Simulation summary

Q: What does MS2 give for C15 ZrCo₂?
A: The spin moment of zirconium is 0.11 μ_B and the spin moment of cobalt is 0.95 μ_B.

Q: What does OFR2 give for C15b ZrNi₅?
A: The spin moment of zirconium is 0.02 μ_B and the spin moment of nickel is 0.37 μ_B.

Task: estimate the vdW-DF3-opt2 result for Zr₂Co (I4/mcm, #140).
Answer: spin moment of zirconium 0.00 μ_B and spin moment of cobalt 0.00 μ_B

Task: estimate the SCAN result for L12 Zr₃Al.
Answer: spin moment of zirconium 0.00 μ_B

Q: What does AM05 give for B2 zirconium cobalt (Pm-3m, #221)?
A: The spin moment of zirconium is 0.00 μ_B and the spin moment of cobalt is 0.00 μ_B.

Task: estimate the r2SCAN result for cubic Laves phase ZrZn₂.
Answer: spin moment of zirconium 0.70 μ_B

Q: What does vdW-DF3-opt2 give for zirconium trichloride (ZrCl₃) (P6₃/mcm, #193)?
A: The spin moment of zirconium is 0.00 μ_B.

Task: estimate the optB86b-vdW result for C15 ZrFe₂ (Fd-3m, #227).
Answer: spin moment of zirconium 0.36 μ_B and spin moment of iron 1.82 μ_B
As measured, it has an ordered moment of -0.32 μB (single crystal, for Zr, 4.2 K, polarized and unpolarized neutron diffraction) and an ordered moment of 2.11 μB (for Fe, leaving out a diffuse negative magnetisation, at 4.2 K, by polarised neutron diffraction, on a single crystal).